With PBEsol, we obtain for hexagonal gallium(III) phosphide a wavenumber of the lowest-lying optical phonon at the Brillouin zone centre (negative if imaginary) of 74.52 cm-1. Calculations on rhombohedral InGaPAs [R3m] (under biaxial strain of -1% in the (0001) plane) with PBE yield a wavenumber of the lowest-lying optical phonon at the Brillouin zone centre (negative if imaginary) of 55.61 cm-1. Calculations on BaHF [F-43m] with PET-MAD-S 1.6 (machine-learned potential) yield a wavenumber of the lowest-lying optical phonon at the Brillouin zone centre (negative if imaginary) of 186.7 cm-1. Calculations on cubic LAO (under uniaxial strain of -3% in the [111] direction) with PBEsol yield a wavenumber of the lowest-lying optical phonon at the Brillouin zone centre (negative if imaginary) of 149.4 cm-1. With PBE, we obtain for SiSn [C2/c] a wavenumber of the lowest-lying optical phonon at the Brillouin zone centre (negative if imaginary) of 56.92 cm-1. With MACE-MPA-0 (machine-learned potential), we obtain for hexagonal ordered NaMg<sub>0.5</sub>Cd<sub>0.5</sub> [P6<sub>3</sub>/mmc] (under uniaxial strain of +1.5% in the [1-100] direction) a wavenumber of the lowest-lying optical phonon at the Brillouin zone centre (negative if imaginary) of 41.65 cm-1. With PBEsol, we obtain for rhombohedral ordered RuGe<sub>0.25</sub>Si<sub>0.75</sub> [R3] (under biaxial strain of +1% in the (0001) plane) a wavenumber of the lowest-lying optical phonon at the Brillouin zone centre (negative if imaginary) of 146.1 cm-1. Calculations on rhombohedral GaAl<sub>4</sub>P<sub>4</sub>As [R3m] (P = 6 GPa) with PBEsol yield a wavenumber of the lowest-lying optical phonon at the Brillouin zone centre (negative if imaginary) of 52.13 cm-1, a relative permittivity ε<sub>r</sub> (electronic contribution, averaged over directions) of 8.845, a mean long-wavelength refractive index of 2.974 and a birefringence (n<sub>e</sub> − n<sub>o</sub>) of -0.005. Calculations on AuAg3 [Cmmm] with PBE yield a wavenumber of the lowest-lying optical phonon at the Brillouin zone centre (negative if imaginary) of 62.48 cm-1. With PBE, we obtain for trigonal ScCuS<sub>2</sub> [P3m1] (P = 1.5 GPa) a wavenumber of the lowest-lying optical phonon at the Brillouin zone centre (negative if imaginary) of 101.7 cm-1, a relative permittivity ε<sub>r</sub> (electronic contribution, averaged over directions) of 10.53 and a mean long-wavelength refractive index of 3.245. Calculations on cubic BaF<sub>2</sub> (barium fluoride) [Fm-3m] (cell parameters taken from SrF<sub>2</sub>) with PBE yield a wavenumber of the lowest-lying optical phonon at the Brillouin zone centre (negative if imaginary) of 273.2 cm-1, a relative permittivity ε<sub>r</sub> (electronic contribution, averaged over directions) of 2.543, a mean long-wavelength refractive index of 1.595 and a birefringence (n<sub>e</sub> − n<sub>o</sub>) of 0.000. In the lab, unstrained BaF2 (CaF2 structure, Fm-3m) shows a refractive index of 1.474 (at 589 nm). In the lab, unstrained BaF2 (fluorite, Fm-3m) shows an electronic permittivity of 2.157 (80 K). Calculations on trigonal Al<sub>2</sub>NP [P3m1] (+1% (0001) biaxial strain, out-of-plane dimension fixed) with LDA yield a wavenumber of the lowest-lying optical phonon at the Brillouin zone centre (negative if imaginary) of 149.3 cm-1. With PET-OMat-S (machine-learned potential), we obtain for tetragonal ordered Ga<sub>0.75</sub>Al<sub>0.25</sub>As [P-4m2] (under biaxial strain of +2% in the (001) plane) a wavenumber of the lowest-lying optical phonon at the Brillouin zone centre (negative if imaginary) of 66.32 cm-1. Calculations on MgCdZn2O4 [R3m] with MACE-MPA-0+D3(BJ) (machine-learned potential) yield a wavenumber of the lowest-lying optical phonon at the Brillouin zone centre (negative if imaginary) of 43.11 cm-1. With PBE, we obtain for tetragonal ordered Ga<sub>0.5</sub>Al<sub>0.5</sub>N [P4/mmm] a wavenumber of the lowest-lying optical phonon at the Brillouin zone centre (negative if imaginary) of 215.5 cm-1 and a relative permittivity ε<sub>r</sub> (electronic contribution, averaged over directions) of 6.638. Experiment gives Ga0.5Al0.5N (alloy, P63mc) an electronic permittivity of 4.4 (film, in the basal plane, infrared ellipsometry). Calculations on tetragonal ordered Hf<sub>0.5</sub>Zr<sub>0.5</sub>O<sub>2</sub> [P-4m2] with PBE+U yield a wavenumber of the lowest-lying optical phonon at the Brillouin zone centre (negative if imaginary) of 49.98 cm-1.